First-principles data

With HSE06, we obtain for a C-for-O substitution ($\mathrm{C_{O}}$) (4-fold site) in M-NbYO$_{4}$ (1/16 substitution) a calculated widest gap near the Fermi level of 2.301 eV, a calculated gap between filled and empty levels of 2.301 eV and a net spin moment of the cell of 2 μB. In the lab, undoped NbYO4 (C2/c) shows an optical gap of 4.4 eV (luminescence excitation spectrum).

With AM05, we obtain for A15 IrNb$_{3}$ a density of states within about 0.4 eV of the Fermi level of 0.762 states/eV per atom.

With GGA-PBEsol, we obtain for a Ge-for-Mo substitution ($\mathrm{Ge_{Mo}}$) in cubic perovskite MoBaO$_{3}$ (25% Ge doping) a density of states within about 0.4 eV of the Fermi level of 0.311 states/eV per atom.

With HSE06, we obtain for a Si-for-Ga substitution ($\mathrm{Si_{Ga}}$) (site 4 of 4) in monoclinic Al$_{3}$Ga$_{4}$ScN$_{8}$ (Cm) (1/8 substitution) (remark: doubtful: the moment doesn't fit the electron count, so bands are partly filled on this k-mesh) a calculated widest gap near the Fermi level of 3.625 eV, a calculated gap between filled and empty levels of 0.000 eV, a net spin moment of the cell of 0.750 μB and a largest spin moment on one atom of 0.191 μB.

Calculations on an Al-for-Sn substitution ($\mathrm{Al_{Sn}}$) in cubic SnCu$_{4}$Ag (F-43m) (1/4 substitution) with SevenNet-0 (machine-learned potential) yield a substitution energy of -0.5 eV.

With HSE12s, we obtain for the (110) facet of tetragonal PtRh (I4$_{1}$/amd) (film thickness 5.4 Å) a work function of 5.3 eV.

Calculations on the (100) facet of tetragonal Al$_{2}$AuZr$_{2}$ (P4/mbm) (film thickness 9.8 Å) with GGA-PBEsol yield a surface energy of 2.0 J/m2.

With r2SCAN+rVV10+SOC, we obtain for Pb substituting for Mg in Mg2SiO4 (Fd-3m) (1 in 8) (remark: doubtful: it includes the strain energy of another functional's geometry) a substitution energy of 7.5 eV.

Calculations on orthorhombic Ga$_{2}$Cu$_{12}$AuAg (Imm2) with r²SCAN (remark: doubtful: it includes the strain energy of another functional's geometry) yield an energy of mixing from AuCu6Ga and AgCu6Ga in the P-6m2 structure of -0.039 meV/atom.

With HSE06, we obtain for the (001) facet of monoclinic Pd$_{5}$Pt$_{2}$ (C2/m) (film thickness 18.2 Å) (remark: doubtful: it includes the strain energy of another functional's geometry) a surface energy of 1.6 J/m2.

Calculations on the (110) facet of cubic AlIrNbLi (F-43m) (film thickness 6.5 Å) with GGA-PBEsol yield a surface energy of 2.4 J/m2.

With HSE06, we obtain for Cl substituting for Br (site 1 of 2) in Li2BrI (Cm) (1 in 12) a substitution energy of -0.4 eV.

With HSE06, we obtain for a Si-for-Ga substitution ($\mathrm{Si_{Ga}}$) (9-fold site) in trigonal GaMg$_{2}$ (P31c) (1/18 substitution) (remark: doubtful: it includes the strain energy of another functional's geometry) a substitution energy of 0.3 eV.

Calculations on rhombohedral Sb2Te3 (R-3m) with LDA yield a calculated gap between filled and empty levels of 0.091 eV.

Calculations on the (110) facet of tetragonal GaInZrSc (P4mm) (film thickness 8.7 Å) with r²SCAN yield a density of states within about 0.2 eV of the Fermi level of 0.861 states/eV per atom.

Calculations on N substituting for S in Rb2TaSCl5 (I4mm) (1 in 4) with HSE06 yield a calculated gap between filled and empty levels of 1.774 eV, a net spin moment of the cell of 1 μB and a largest spin moment on one atom of 0.681 μB.

Calculations on the (110) facet of tetragonal TaCrC$_{2}$ (P4/mmm) (film thickness 4.3 Å) with GGA-PBEsol yield a work function of 3.9 eV.

With optPBE-vdW, we obtain for rhombohedral Sn$_{4}$Ir$_{3}$ (R-3m) a density of states within about 0.2 eV of the Fermi level of 0.422 states/eV per atom.

Calculations on the (0001) facet of rhombohedral Mo$_{2}$W$_{3}$ (R-3m) (film thickness 4.5 Å) with MS-PBEl yield a density of states within about 0.2 eV of the Fermi level of 0.867 states/eV per atom.

Calculations on orthorhombic Ti$_{3}$Ge (Cmcm) with MACE-MPA-0 (machine-learned potential) yield a bulk modulus of 139 GPa.

Calculations on RbKSrCr2O8 (R3m) with revTPSS (remark: doubtful: it includes the strain energy of another functional's geometry) yield an energy of mixing from K2SrCr2O8 and Rb2SrCr2O8 in the R-3m structure of 2.227 meV/atom.

Calculations on a sheet of WMoS4 (Pc) (1 layer) with HSEsol yield a calculated band gap of 2.3 eV. In experiments on WMoS4 (alloy, P63/mmc), the band gap is 2.2 eV (1 layer, 300 K, scanning tunnelling spectroscopy).

Calculations on the (11-20) facet of hexagonal Nb$_{2}$CSi (P6$_{3}$/mmc) (film thickness 8.0 Å) with r2SCAN+D3(BJ)+SOC (remark: doubtful: it includes the strain energy of another functional's geometry) yield a surface energy of 2.9 J/m2.

Calculations on a neutral Ta vacancy defect ($\mathrm{v_{Ta}}$) in monoclinic TaMnCa$_{2}$O$_{6}$ (P2$_{1}$/m) (relative to the pure elements, supercell of 40 atoms) with r2SCAN+rVV10 (remark: doubtful: it includes the strain energy of another functional's geometry) yield a formation energy of 11.2 eV.